Simulation summary

Calculations on MnZnY2O6 (C2/m) (alternating spin-up and spin-down (010) planes) with HSE06 hybrid DFT yield a theoretical band gap E_g of 3.56 eV.
Calculations on ordered GeSe0.6Te0.4 (C2/m) (at 1.5 gigapascals) with GW (G₀W₀@r2SCAN) (remark: doubtful: the gap is so narrow that the bands may be crossed or inverted) yield a theoretical band gap E_g of 0.13 eV.
With r2SCANh, we obtain for PdBaO3 (P63mc) (cell parameters taken from CaPdO3) a theoretical band gap E_g of 2.81 eV.
With rSCAN, we obtain for TlY2RbSe4 (P-6m2) a theoretical band gap E_g of 2.04 eV.
With GGA-PBEsol, we obtain for GaCu2Mg (I-4m2) a theoretical band gap E_g of 0.00 eV.
Calculations on Cu5Co3 (Pmm2) with PBEsol+DMFT yield a theoretical band gap E_g of 0.00 eV.
With r2SCAN meta-GGA, we obtain for TiW2 (Cmcm) a theoretical band gap E_g of 0.00 eV.
Calculations on ZnNi4U (F-43m) (+1.6% biaxial strain parallel to (001)) with LDA+SOC yield a theoretical band gap E_g of 0.00 eV.
With TASK, we obtain for AgTeS2 (Pmn21) (at 3 gigapascals) a theoretical band gap E_g of 0.00 eV.
Calculations on Ni2SiO4 spinel (+3% biaxial strain parallel to (001)) with TASK (remark: doubtful: the pseudopotential, basis or grid may have caused an error) yield a theoretical band gap E_g of 2.51 eV.
With HSE06+D3(BJ), we obtain for monoclinic NbTe2 (C2/m) a theoretical band gap E_g of 0.00 eV. When it is measured, the band gap is 0 eV (a metal, no gap).
Calculations on a sheet of SnZrSSe3 with GGA-PBEsol yield a theoretical band gap E_g of 0.00 eV.
Calculations on Ca3GeO (Imma) (+1% uniaxial strain along [100]) with HSE03 yield a theoretical band gap E_g of 0.45 eV. Experiment gives Ca3GeO (Imma) an optical gap of 0.8 eV (from a Tauc plot for a direct gap, at room temperature, by diffuse reflectance, on a pressed powder).
Calculations on Zn2Cd4MgTe7 (Imm2) (-2% uniaxial deformation along [100]) with HSE06 hybrid DFT yield a theoretical band gap E_g of 1.77 eV.
With HSE06 hybrid DFT, we obtain for HfLiNaTeO6 (R3) a theoretical band gap E_g of 4.91 eV.
With GGA-PBEsol, we obtain for Sn2Pb4S3Te3 (P3m1) (remark: doubtful: the gap is so narrow that the bands may be crossed or inverted) a theoretical band gap E_g of 0.02 eV.